HISS predicts that WHfZrO6 (space group P312) has an average volume per atom of 12 Å^3/atom. PET-OMat-S (machine-learned potential) gives Ru2LaSi2N (space group I4/mmm, tetragonal) an average volume per atom of 16 Å^3/atom. HSE06 hybrid DFT gives AgHf4C2S (space group P-6m2, hexagonal) an average volume per atom of 16 Å^3/atom. DFT (PBEsol) predicts that MgTe (magnesium telluride) (space group Fm-3m, cubic) has an average volume per atom of 26 Å^3/atom. As measured, MgTe (P63mc) has a volume of 33.00 Å³/atom (diffraction).